Computed values

Within HSE06+D3(BJ), C₂₃H₁₁F₅O₂S₂ (P-1, triclinic) (at 2 GPa) (remark: doubtful: the cell isn't fully relaxed) is found to have a volume of 10 Å³ per atom. Experimentally, C23H11F5O2S2 (P-1) at ambient pressure has a volume of 11.21 Å³/atom (293 K, diffraction). BeCdGeO₄ (I-4, tetragonal) was studied in HSE, where its lattice constant a equals 4.809 Å, its lattice constant c equals 7.339 Å, its density equals 5.050 g/cm³ and its mean distance to the nearest neighbour equals 1.729 Å. Within DFT-LDA, NbCr₃C₄ (Pm-3m, cubic) is found to have a density of states within about 0.2 eV of the Fermi level of 0.953 states/eV per atom, a spin polarisation near the Fermi level of 22.41 % and a largest spin moment on one atom of 0.282 μB. Ba3IrO6 (C2/m) was studied in HSE, where its lattice constant a equals 10.47 Å, its lattice constant b equals 6.079 Å, its lattice constant c equals 6.298 Å, its density equals 6.943 g/cm³, its mean distance to the nearest neighbour equals 2.146 Å and its β of the conventional cell equals 123.3 °. LaLu₅IrSe₂ (Amm2, orthorhombic) was studied in GGA-PBEsol, where its calculated band gap equals 0.0 eV. SnO (Pmn2₁, orthorhombic) (+1.8% shear, axes [001] and [010]) was studied in HSE06+D3(BJ), where its calculated band gap equals 2.1 eV. As measured, unstrained SnO (P4/nmm) has a band gap of 0.7 eV (indirect, optical absorption). Within HSE, Ag2TiS2Te (Cmc21) is found to have a calculated smallest direct gap of 1.731 eV. Within HSE06+D3, C₂N₂S₃ (Pnma, orthorhombic) is found to have a calculated smallest direct gap of 3.998 eV. Within r²SCAN+D3(BJ), C₅H₄N₂Se₂ (P2₁/m, monoclinic) (at 1 GPa) is found to have a lattice constant a of 6.611 Å, a lattice constant b of 5.560 Å, a lattice constant c of 8.160 Å, a density of 2.846 g/cm³, a mean distance to the nearest neighbour of 1.258 Å and a shortest distance from Se to its first shell of neighbours of 1.845 Å. Within rev-vdW-DF2, TaMo₂S₃Se₃ (Cm, monoclinic) is found to have a volume of 19 Å³ per atom. Ag₃AsSe₃ (R3c, rhombohedral) was studied in GGA-PBEsol, where its formation energy equals 0.0 eV per atom. In the lab, it shows a formation enthalpy of -101.8 kJ/mol (powder, 298 K, EMF with solid electrolyte). Within HSE, Gd2S3-type Y₂O₃ ((001) in-plane biaxial strain of +1.6%, no out-of-plane cell relaxation) is found to have a calculated smallest direct gap of 4.343 eV. In experiments on unstrained Y2O3 (Ia-3), the band gap is 5.6 eV (approximate). Within PET-OMAD-S+D3(BJ) (machine-learned potential), Ta2O5 (Pbam) (+2% uniaxial strain along [100]) (remark: doubtful: it relaxed to a cell whose proportions differ from the given one's by over 8%) is found to have an energy relative to the unstrained cell of 0.532 meV/atom and a uniaxial stress, positive in tension of 0.626 GPa. Within r²SCAN+D3(BJ)-ATM, HfTi3O8 (Immm) (+1.6% uniaxial strain along [100]) is found to have a hole mass (harmonic mean over directions) of 1.996 m_e, an energy relative to the unstrained cell of 3.395 meV/atom and a uniaxial stress, positive in tension of 6.194 GPa. Within r²SCAN, SrCaMgPAs (Cmc2₁, orthorhombic) is found to have a volume of 26 Å³ per atom. Hf2TiSSe5 (P3m1) was studied in HSE06+D3, where its volume equals 24 Å³ per atom.